Q: What does r2SCAN give for Ba2AuIn3 (Cm, No. 8)?
A: The a-axis lattice constant is 11.91 angstrom, the b-axis lattice constant is 5.067 angstrom, the c-axis lattice parameter is 8.382 angstrom, the density is 7.253 g/cc, the mean NN distance is 3.127 angstrom and the β angle of the conventional unit cell is 132.4 degrees.

Q: What does r2SCAN give for TaNbW2Mo8 (P-1, No. 2) (-1.2% biaxial strain in the (100) plane)?
A: The a-axis lattice constant is 5.296 angstrom, the b-axis lattice constant is 6.273 angstrom, the c-axis lattice parameter is 6.848 angstrom, the density is 12.32 g/cc, the mean NN distance is 2.704 angstrom and the min. Ta–1NN distance is 2.743 angstrom.

Q: What does r2SCAN give for Na2TaBiO6 (R3, No. 146) (+1.6% biaxial strain in the (0001) plane)?
A: The a-axis lattice constant is 5.661 angstrom, the c-axis lattice parameter is 13.64 angstrom, the density is 7.002 g/cc, the mean NN distance is 2.075 angstrom, the min. Bi–1NN distance is 2.098 angstrom and the d_max from Bi to its first coordination shell is 2.098 angstrom.

Task: estimate the r2SCAN result for BaCaMo4O8 (Amm2, No. 38) (+1.2% uniaxial strain along [001]).
Answer: a-axis lattice constant 10.16 angstrom, b-axis lattice constant 3.360 angstrom, c-axis lattice parameter 9.793 angstrom, density 6.849 g/cc, mean NN distance 2.115 angstrom and min. Ca–1NN distance 2.369 angstrom

Task: estimate the r2SCAN result for Zr2Si3C4Ge (R3m, No. 160) (at 6 GPa).
Answer: a-axis lattice constant 3.385 angstrom, density 4.571 g/cc, mean NN distance 1.979 angstrom and ⟨d_NN⟩ (Zr site, 4-fold coordination) 2.141 angstrom

Q: What does r2SCAN give for MgAl2B6 (P6/mmm, No. 191)?
A: The a-axis lattice constant is 5.237 angstrom, the c-axis lattice parameter is 3.292 angstrom, the density is 3.040 g/cc and the mean NN distance is 1.949 angstrom.

Q: What does PBEsol give for K2NaNbSe4 (I-42m, No. 121)?
A: The a-axis lattice constant is 7.968 angstrom, the c-axis lattice parameter is 7.275 angstrom, the density is 3.667 g/cc and the mean NN distance is 2.694 angstrom.

Q: What does PBEsol give for GdGa3O6 (R3, No. 146) (-2.4% uniaxial strain along [0001])?
A: The a-axis lattice constant is 5.241 angstrom, the c-axis lattice parameter is 13.35 angstrom, the density is 7.254 g/cc, the mean NN distance is 1.968 angstrom, the min. O–1NN distance is 1.921 angstrom and the d_max from O to its first coordination shell is 2.191 angstrom.

Task: estimate the r2SCAN result for ScPdAs (F-43m, No. 216).
Answer: a-axis lattice constant 6.104 angstrom, density 6.609 g/cc and mean NN distance 2.643 angstrom

Q: What does r2SCAN give for Ca2AuAs (Fm-3m, No. 225)?
A: The a-axis lattice constant is 7.231 angstrom, the density is 6.184 g/cc and the mean NN distance is 3.131 angstrom.

Q: What does r2SCAN+D3(BJ) give for HfZrSnS6 (R3, No. 146) (at 0.5 GPa)?
A: The a-axis lattice constant is 6.329 angstrom, the c-axis lattice parameter is 17.55 angstrom, the density is 4.753 g/cc, the mean NN distance is 2.551 angstrom, the min. Sn–1NN distance is 2.565 angstrom and the d_max from Sn to its first coordination shell is 2.565 angstrom.

Task: estimate the r2SCAN result for HfV2MoO6 (R3, No. 146) (remark: doubtful: two programs disagree under PBEsol).
Answer: a-axis lattice constant 5.161 angstrom and c-axis lattice parameter 14.52 angstrom

Q: What does r2SCAN give for Pd3Ag (C2/m)?
A: The a-axis lattice constant is 4.814 angstrom, the b-axis lattice constant is 2.787 angstrom, the c-axis lattice parameter is 9.347 angstrom, the density is 11.49 g/cc, the mean NN distance is 2.780 angstrom and the average distance from Pd to its 12 nearest neighbors is 2.790 angstrom.

Q: What does r2SCAN give for Mg4ZnS2Se3 (Imm2)?
A: The a-axis lattice constant is 4.085 angstrom, the b-axis lattice constant is 20.43 angstrom, the c-axis lattice parameter is 5.770 angstrom, the density is 3.197 g/cc, the mean NN distance is 2.450 angstrom and the min. Se–1NN distance is 2.478 angstrom.

Task: estimate the r2SCAN+D3(BJ) result for laitakarite (Bi4Se3) (+2% biaxial strain in the (0001) plane).
Answer: a-axis lattice constant 4.354 angstrom, c-axis lattice parameter 39.69 angstrom, density 8.203 g/cc, mean NN distance 2.963 angstrom, min. Se–1NN distance 2.903 angstrom and d_max from Se to its first coordination shell 3.099 angstrom
In experiments on unstrained Bi4Se3 (R-3m), a = 4.27, c = 39.9 Å (single crystal).

Q: What does r2SCAN give for FeCr2S4 (C2/m, No. 12) (-0.8% biaxial strain in the (001) plane)?
A: The a-axis lattice constant is 11.57 angstrom, the b-axis lattice constant is 3.142 angstrom, the c-axis lattice parameter is 5.703 angstrom, the density is 5.106 g/cc, the mean NN distance is 2.235 angstrom and the min. S–1NN distance is 2.214 angstrom.
In experiments on FeCr2S4 (C2/m), a = 12.84, b = 3.44, c = 5.94 Å (X-ray diffraction, on the paper's own axes). In experiments on unstrained FeCr2S4 (Cr3S4 type, C2/m), the density is 4.19 g/cm³.

Q: What does r2SCAN give for BaMg4Ga2Si (P4/mmm, No. 123)?
A: The a-axis lattice constant is 4.609 angstrom, the c-axis lattice parameter is 9.008 angstrom, the density is 3.489 g/cc and the mean NN distance is 2.811 angstrom.

Task: estimate the PBEsol result for M'-GdTaO4 (+1% biaxial strain in the (001) plane).
Answer: a-axis lattice constant 5.200 angstrom, b-axis lattice constant 5.528 angstrom, c-axis lattice parameter 5.294 angstrom, density 8.842 g/cc, mean NN distance 1.985 angstrom and min. Gd–1NN distance 2.300 angstrom
In the lab, GdTaO4 (P2/c) shows a = 5.17 Å (on the paper's own axes).

Task: estimate the PBEsol result for Pd4Ni (I4/mmm, No. 139) (-1% uniaxial strain along [110]).
Answer: a-axis lattice constant 2.708 angstrom, c-axis lattice parameter 18.79 angstrom, density 11.68 g/cc, mean NN distance 2.617 angstrom, min. Ni–1NN distance 2.556 angstrom and d_max from Ni to its first coordination shell 2.708 angstrom

Task: estimate the r2SCAN result for ZnN6 (C2).
Answer: a-axis lattice constant 10.97 angstrom, b-axis lattice constant 5.633 angstrom, density 2.516 g/cc, mean NN distance 1.279 angstrom, β angle of the conventional unit cell 117.4 degrees and min. N–1NN distance 1.133 angstrom

Task: estimate the r2SCAN result for Pd3Sn (R-3m, No. 166).
Answer: a-axis lattice constant 5.656 angstrom, c-axis lattice parameter 6.939 angstrom, density 11.35 g/cc, mean NN distance 2.828 angstrom and average distance from Sn to its 12 nearest neighbors 2.829 angstrom

Q: What does HSE06 give for ordered Hg0.2Zn0.8Te (I-4m2, No. 119)?
A: The a-axis lattice constant is 4.397 angstrom, the c-axis lattice parameter is 31.24 angstrom, the density is 6.048 g/cc, the mean NN distance is 2.682 angstrom, the min. Te–1NN distance is 2.663 angstrom and the d_max from Te to its first coordination shell is 2.813 angstrom.

Task: estimate the r2SCAN result for hexagonal La2O3 (P-3m1, No. 164).
Answer: a-axis lattice constant 3.931 angstrom, c-axis lattice parameter 6.120 angstrom, density 6.606 g/cc, mean NN distance 2.435 angstrom and minimum distance from La to any other atom 2.363 angstrom
Experiment gives it a = 3.945, c = 6.151 Å (hexagonal) and a density of 6.51 g/cm³ (theoretical full density).

Q: What does r2SCAN give for geikielite (MgTiO3) (R-3)?
A: The a-axis lattice constant is 5.055 angstrom, the c-axis lattice parameter is 13.87 angstrom, the density is 3.903 g/cc, the mean NN distance is 1.906 angstrom and the average distance from Ti to its 6 nearest neighbors is 1.985 angstrom.
In the lab, it shows a = 5.054, c = 13.898 Å (geikielite, ilmenite type, 299 K, X-ray diffraction) and a density of 3.85 g/cm³.